Within PBEsol, FePt3Au2 in C2/m is found to have a volume of 15.2 Å³/atom.
Ti₂Pd in Fmmm, No. 69 was studied in MACE-MPA-0 (machine-learned potential), where its volume equals 16.0 Å³/atom. As measured, Ti2Pd (I4/mmm) has a volume of 16.00 Å³/atom (diffraction).
Rh₈Pd in I4/mmm, No. 139 was studied in r2SCAN, where its volume equals 13.8 Å³/atom.
Within PBEsol, Si₄Ge₃Sn in Cm, No. 8 is found to have a volume of 22.7 Å³/atom.
Cd₂Si₂PAs₃ in C2, No. 5 was studied in r2SCAN0, where its volume equals 22.9 Å³/atom.
Mn₃SnC in Cmcm, No. 63 was studied in SevenNet-l3i5 (machine-learned potential), where its volume equals 12.4 Å³/atom.
In₂Al₂As₃Sb in Cm, No. 8 was studied in HSE06, where its volume equals 26.9 Å³/atom.
MgZr₅ScSn in Amm2, No. 38 was studied in HSE06, where its volume equals 22.5 Å³/atom.
Within HSE06, YPt₂Ni₃ in P6/mmm, No. 191 is found to have a volume of 15.8 Å³/atom.
Within mBEEF, Zn₂TaNb₃N₈ in R3̄m, No. 166 is found to have a volume of 11.9 Å³/atom.
Au6InSn3 in Cmc21 was studied in PBEsol, where its volume equals 20.6 Å³/atom.
ZrAuCu in P-6m2 was studied in EAM (force field), where its volume equals 17.7 Å³/atom.
Within rev-vdW-DF2, Si₃GeS₄ in C2, No. 5 is found to have a volume of 24.4 Å³/atom.
TlMnSbI₆ in P312, No. 149 was studied in r2SCAN, where its volume equals 42.8 Å³/atom.
Within PET-OMat-S (machine-learned potential), GaAlAsSb in Pmc2₁, No. 26 is found to have a volume of 26.8 Å³/atom.
SrCO₃ in R32, No. 155 was studied in MACE-MPA-0 (machine-learned potential), where its volume equals 14.8 Å³/atom. As measured, SrCO3 (Pnma) has a volume of 12.95 Å³/atom (diffraction).
Hf₂TaWSi₂ in Pmn2₁, No. 31 was studied in PBEsol, where its volume equals 16.7 Å³/atom.
Mg₆SSe₅ in C2/m, No. 12 was studied in MACE-MPA-0 (machine-learned potential), where its volume equals 20.3 Å³/atom.
Within MACE-MPA-0 (machine-learned potential), Ti4Ag3Au3 in Cmmm is found to have a volume of 17.3 Å³/atom.
Within r2SCAN, Cs2Se in Fdd2 is found to have a volume of 48.2 Å³/atom.
Within LDA, BaSrAg₂Sb₂Se₆ in Pm, No. 6 is found to have a volume of 25.5 Å³/atom.
Within PBEsol, Ca₂CdCuO₄ in Cmmm, No. 65 is found to have a volume of 12.7 Å³/atom.
Within BEEF-vdW, Nb₄Cu₈AlGa₃ in I4/mmm, No. 139 is found to have a volume of 14.5 Å³/atom.
Ni₅Co₆ in C2/m, No. 12 was studied in MACE-MPA-0 (machine-learned potential), where its volume equals 10.9 Å³/atom.
Ba8La in I4/mmm was studied in r2SCAN, where its volume equals 61.2 Å³/atom.
Within HSE06, V₂WSi₆ in C222, No. 21 is found to have a volume of 12.7 Å³/atom.
Sr₄In₂Au₆SnGe₇ in I4̄2m, No. 121 was studied in PBEsol, where its volume equals 22.0 Å³/atom.
Within PET-OMat-S (machine-learned potential), TaAs in P6₃/mmc, No. 194 is found to have a volume of 17.5 Å³/atom.
Within LDA, CsKTaBr₄I₂ in I4̄m2, No. 119 is found to have a volume of 32.4 Å³/atom.
HfTi₅CuTe₂ in Amm2, No. 38 was studied in PBEsol, where its volume equals 17.7 Å³/atom.
PtPb₂ in I4/mcm, No. 140 was studied in SevenNet-l3i5 (machine-learned potential), where its volume equals 24.5 Å³/atom.
Pd₂NiGe₄ in R3̄m, No. 166 was studied in PBEsol, where its volume equals 16.2 Å³/atom.